Calculated properties

r²SCAN predicts that WCrSi4 (C2/m, #12) has an elastic modulus c44 of 207 GPa, an elastic modulus c55 of 203 GPa, an elastic modulus c66 of 219 GPa, an elastic modulus c15 of 2.8 GPa, an elastic modulus c25 of -8.6 GPa and an elastic modulus c35 of 43.8 GPa. r²SCAN predicts that FeNiRh4Al2 (P4/mmm, #123) has an electric field gradient Vzz at Rh of -1.43 ×10²¹ V/m² and a η of the EFG at Rh of 0.21. When RbGeI3 (Pm-3m) is measured, the volume is 43.07 Å³/atom (diffraction). r²SCAN+rVV10 gives RbGeI3 (rubidium germanium iodide) (Pnma, #62) a volume per atom of 38 Å^3/atom. r²SCAN+U shifted to the HSE06 gap gives Sr2MnNbO6 (I4/m, #87) a n(E ⊥ c) at 589 nm of 2.34 and a refractive index for 589 nm light polarised parallel to the c-axis of 2.24. r²SCAN predicts that Cu3AuZn4 (P4/mmm, #123) has a volume per atom of 13 Å^3/atom. r²SCAN gives Nb2CrRh (P4/mmm, #123) an elastic modulus c11 of 321 GPa, an elastic modulus c12 of 173 GPa, an elastic modulus c13 of 176 GPa, an elastic modulus c33 of 335 GPa, an elastic modulus c44 of 55.7 GPa and an elastic modulus c66 of 53.6 GPa. r²SCAN predicts that BaLa2H8 (Immm) has a closest H–H contact distance of 2.31 Å, a closest La–H contact distance of 2.40 Å and a closest Ba–H contact distance of 2.60 Å. r²SCAN+rVV10 predicts that K2SnS3 (P-1) has a mean Bader effective charge QB of K of 0.83 e, a mean Bader effective charge QB of Sn of 1.55 e and a mean Bader effective charge QB of S of -1.07 e. r²SCAN+rVV10 shifted to the HSE06 gap gives C5H3ClCuN2O2 (Pc, #7) a threshold energy for direct absorption of 1 per micrometer of 3.51 eV, a computed absorption onset energy minus bandgap of 0.06 eV, a threshold energy for direct absorption of 10 per micrometer of 4.36 eV, a 589 nm absorption coefficient due to k-conserving transitions of 0.00 per μm and an ideal solar conversion efficiency of a 0.5 micron thick PV cell without phonon-assisted absorption of 0.6 %. r²SCAN gives CdTcF6 (R-3, #148) an occupation n_4d per Cd atom of 9.9, a Cd 4d-band center vs. VBM (occupied states) of -6.68 eV, an occupation n_4d per Tc atom of 4.5, a Tc 4d-band center vs. VBM (occupied states) of -3.21 eV, an occupation n_2p per F atom of 5.6 and a F 2p-band center vs. VBM (occupied states) of -4.13 eV. r²SCAN gives Ca2BiHfO6 (R3, #146) an occupation n_2p per O atom of 5.1 and an O 2p-band center vs. VBM (occupied states) of -2.93 eV. r²SCAN predicts that Sr2Pd4SnGe3 (P-4m2, #115) has a ΔHf of -0.7 eV per atom. r²SCAN gives FrRb2F3 (Immm, #71) a volume per atom of 25 Å^3/atom. r²SCAN+rVV10 predicts that Ca(NH3)2Cl2 (Imma) has an electron effective mass m* of 0.46 m0. r²SCAN predicts that MgHf2Zr (P4mm, #99) has an electron population outside the atomic regions per formula unit of 0.04. r²SCAN predicts that γ-ZrNiH3 (remark: metallic, and in good metals electrons carry most of the heat) has a Pugh ratio (K/G) of 2.19, a longitudinal elastic wave velocity (vl) of 6.34 km s⁻¹, a shear wave velocity of 3.38 km s⁻¹, a mean sound velocity vm of 3.77 km s⁻¹, a Debye temperature (ΘD) of 564 K and a minimum lattice thermal conductivity κ_min of 1.8 W m⁻¹ K⁻¹. r²SCAN predicts that Ca2Zn2In3 (Cmcm, #63) has a volume per atom of 25 Å^3/atom. r²SCAN gives Hf4CoCu3 (Pmm2) a g(EF) of 0.72 per eV per atom. r²SCAN gives Mg4GeS6 (Cc, #9) a computed Eg of 2.5 eV. r²SCAN gives Sc2TiAl9 (P4/mmm, #123) (remark: metallic, and in good metals electrons carry most of the heat) a Pugh ratio (K/G) of 1.29, a longitudinal elastic wave velocity (vl) of 8.01 km s⁻¹, a shear wave velocity of 4.95 km s⁻¹, a mean sound velocity vm of 5.46 km s⁻¹, a Debye temperature (ΘD) of 639 K and a minimum lattice thermal conductivity κ_min of 1.5 W m⁻¹ K⁻¹. r²SCAN gives SrAl5 (P6/mmm, #191) a ΔHf of -0.2 eV per atom. r²SCAN+rVV10 predicts that Tl2Cu2PuTe4 (C2/m, #12) has a highest spin moment in any atom-centred sphere of 4.75 μ_B. r²SCAN gives PdBe5 (F-43m) a bulk modulus B0 of 152 GPa. r²SCAN gives Mg3Cu8Ge (R3m) a ⟨V_Bader⟩(Mg) of 6.0 Å3, a ⟨V_Bader⟩(Cu) of 15.9 Å3 and a ⟨V_Bader⟩(Ge) of 20.4 Å3.